Computed values

NiNb₂ (No. 140) by DFT-LDA → calculated band gap E_g 0.00 eV
ZnTl₂MgF₆ (No. 225) by HSE06 hybrid DFT → hole conductivity effective mass (directional harmonic mean) 1.638 mₑ
Sc₂Sr₃O₆ (No. 139) by HISS+SOC → calculated band gap E_g 4.71 eV
SiSO (I212121) by r2SCAN+D3(BJ)-ATM → V/N 18.1 Å³ per atom
GdCsS₂ (No. 194) by DFT (PBEsol) → V/N 28.5 Å³ per atom [measured: volume = 29.35 Å³/atom (293 K, diffraction)]
MgCsRbBrCl₃ (No. 107) by r2SCAN meta-GGA → direction-averaged optical dielectric constant 2.603, zero-frequency electronic refractive index (directional average) 1.613, birefringence Δn (n_e − n_o) -0.007
Al₃Mo₂ (No. 12) by optB86b-vdW → heat of formation -0.18 eV per atom
Zn₃PdBa (No. 107) by r2SCAN+SOC → heat of formation -0.36 eV per atom
Sn₂GeSiO₈ (No. 65) by r2SCAN meta-GGA → a-axis lattice constant 6.340 Å, unit-cell parameter b 6.475 Å, unit cell dimension c 5.992 Å, crystallographic density D_x 6.293 g/cm^3, average nearest-neighbour interatomic distance 1.858 Å
chalcopyrite InCuTe₂ by BEEF-vdW → heat of formation -0.27 eV per atom [measured: formation enthalpy = -107.1 kJ/mol]
SnPb₄STe₄ (No. 166) by optB88-vdW → calculated minimum direct band gap 0.546 eV
Sn₂TeS₆ (No. 162) by HSE06+D3(BJ) → calculated band gap E_g 1.15 eV